At the rVV10 level, C2 F4 (P21/c, monoclinic) (under 1 GPa pressure) shows a theoretical Eg of 4.77 eV. At the HISS level, Ge1 O4 V1 (I-4, tetragonal) shows a lowest optical phonon frequency at Γ (imaginary shown as negative) of 127.4 1/cm. At the PBEsol on HSE06 bands + SOC level, tetragonal SiS2 (I-42d) (+0.75% uniaxial strain along [110]) shows an electron mobility (directional average, 300 K) of 127.3 cm2/V·s, a longitudinal electron mobility (parallel to stress, 300 K) of 115.3 cm2/V·s, an average electron mobility perpendicular to the stress at 300 K of 133.4 cm2/V·s, an orientation-averaged mobility of holes at 300 K of 22.99 cm2/V·s, a hole mobility parallel to the applied stress at 300 K of 23.01 cm2/V·s and a mean transverse hole mobility μh (⊥ loading axis, T = 300 K) of 22.98 cm2/V·s. According to HSE06+D3(BJ), Al4 C1 Cl6 O1 (R3m, rhombohedral) has an atomic volume of 25.7 Å3/atom. At the DFT-PBEsol level, Br2 Cl1 F4 I1 Li4 (Amm2, orthorhombic) shows a conduction-band effective mass of 1.83 m₀. According to DFT-PBEsol, Cu3 Nb1 Se3 Te1 (R3m, rhombohedral) has a single-crystal elastic constant C13 of 27.46 GPa, a single-crystal elastic constant C33 of 72.03 GPa, a single-crystal elastic constant C44 of 30.27 GPa, a Poisson's ratio νH in the Hill approximation of 0.237, an isotropic aggregate VP of 3.535 km/s and an aggregate shear-wave velocity VS of 2.074 km/s. According to DFT-r2SCAN, IrPO4 (I41md) has a directional harmonic mean hole mass ⟨1/mh*⟩⁻¹ of 1.936 m₀ and a largest normal-mode wavenumber at the simulation cell's Brillouin-zone center of 947.0 1/cm. At the DFT-r2SCAN level, AuCrO2 (R-3m) (on the lattice of AuNiO2) shows a lowest optical phonon frequency at Γ (imaginary shown as negative) of 113.8 1/cm. Measurements on F2 O1 Se1 (Pca21) at ambient pressure find a volume of 16.44 Å³/atom (diffraction). According to r²SCAN+D4, F2 O1 Se1 (Pca21, orthorhombic) (under 4 GPa pressure) has an atomic volume of 13.4 Å3/atom. According to DFT (LDA), Cd4 Se5 Sn1 (I-4, tetragonal) ((001) biaxial strain, ε = +2%) has an elastic strain energy of 2.188 meV per atom and an average in-plane normal stress (+ tensile, − compressive) of 0.587 GPa. According to PET-OMat-S (machine-learned potential), As1 Ga2 P1 (R-3m, rhombohedral) has an atomic volume of 22.7 Å3/atom. At the DFT-r2SCAN level, MgZnSe2 (R3m) (-3% biaxial strain in the (0001) plane) shows an orientation-averaged phonon thermal conductivity at 300 K of 14.54 W/mK, a lattice thermal conductivity perpendicular to the c axis at 300 K of 15.27 W/mK, a c-axis lattice thermal conductivity at 300 K of 13.10 W/mK and an average κL at 300 K (isotopically pure) of 15.45 W/mK.